Volume: calculated and measured

C10H8CdCl2N2 (C2/c): calculated: r2SCAN+rVV10 11.33 Å³/atom | lab: 11.91 Å³/atom (293 K, diffraction)
K2N2SO5 (Pnma): calculated: r2SCAN 14.06 Å³/atom | lab: 14.21 Å³/atom (293 K, diffraction)
RbV3O6(SeO3)2 (P63): calculated: r2SCAN 13.99 Å³/atom | lab: 14.05 Å³/atom (293 K, diffraction)
CeVO4 (P21/c): calculated: r2SCAN 11.95 Å³/atom | lab: 13.61 Å³/atom (diffraction)
Ca5(HAsO4)2(AsO4)2·4H2O (C2/c): calculated: r2SCAN 11.82 Å³/atom | lab: 11.96 Å³/atom (diffraction)
C54H58Si2 (P-1): calculated: PET-OMAD-S+D3(BJ) (machine-learned potential) 8.807 Å³/atom; rVV10 9.113 Å³/atom | lab: 9.40 Å³/atom (90 K, diffraction)
GdP5 (P21/m): calculated: PBEsol 19.63 Å³/atom; r2SCAN 20.74 Å³/atom; CHGNet 0.3.0 (machine-learned potential) 20.22 Å³/atom | lab: 20.33 Å³/atom (diffraction)
C4H6Ag2F6O7S2 (P-1): calculated: r2SCAN+rVV10 11.11 Å³/atom | lab: 11.77 Å³/atom (173 K, diffraction)
fcc YH2: calculated: PBE+D3 11.4 Å³/atom; PBEsol 11.4 Å³/atom; PBE0 11.65 Å³/atom; r2SCAN 11.73 Å³/atom; WC 11.33 Å³/atom; LDA 11.15 Å³/atom; r2SCAN+rVV10 11.64 Å³/atom; HSE06 11.65 Å³/atom | lab: 11.71 Å³/atom (diffraction); 12.02 Å³/atom (diffraction)
ScRh3B (Pm-3m): calculated: PBE 13.98 Å³/atom; SCAN 13.52 Å³/atom; PBEsol 13.5 Å³/atom; LDA 13.22 Å³/atom; r2SCAN 13.7 Å³/atom; PET-OMat-S (machine-learned potential) 13.96 Å³/atom; r2SCAN+rVV10 13.58 Å³/atom; SevenNet-l3i5 (machine-learned potential) 14.11 Å³/atom | lab: 13.56 Å³/atom (diffraction)
orthorhombic YTiO3: calculated: RPBE 11.98 Å³/atom; LDA 10.92 Å³/atom; r2SCAN+D4 11.43 Å³/atom; PBE 11.68 Å³/atom; PBEsol 11.27 Å³/atom; PBE0 11.5 Å³/atom; r2SCAN 11.5 Å³/atom; HSE06 11.5 Å³/atom | lab: 11.55 Å³/atom (293 K, diffraction); 11.47 Å³/atom (127 K, diffraction)
LiSr2Be(B2O5)(BO3) (P21/c): calculated: r2SCAN 11.45 Å³/atom | lab: 11.46 Å³/atom (293 K, diffraction)
K3ErSi3O8(OH)2 (Pnma): calculated: r2SCAN 13.61 Å³/atom | lab: 13.73 Å³/atom (293 K, diffraction)
Eu3S4 (I-43d): calculated: LDA 20.46 Å³/atom; r2SCAN+D4 22.27 Å³/atom; PBEsol 21.16 Å³/atom; r2SCAN0 22.51 Å³/atom; PBE0 22.44 Å³/atom; rVV10 22.77 Å³/atom; r2SCAN+D3 22.1 Å³/atom; PBE 22.48 Å³/atom | lab: 20.52 Å³/atom (diffraction); 22.14 Å³/atom (diffraction)
NaSn(HPO4)F (Pnma): calculated: r2SCAN+rVV10 12.67 Å³/atom | lab: 13.12 Å³/atom (diffraction)
C10H10Br6N2O2U (P-1): calculated: r2SCAN+rVV10 15.54 Å³/atom | lab: 16.34 Å³/atom (293 K, diffraction)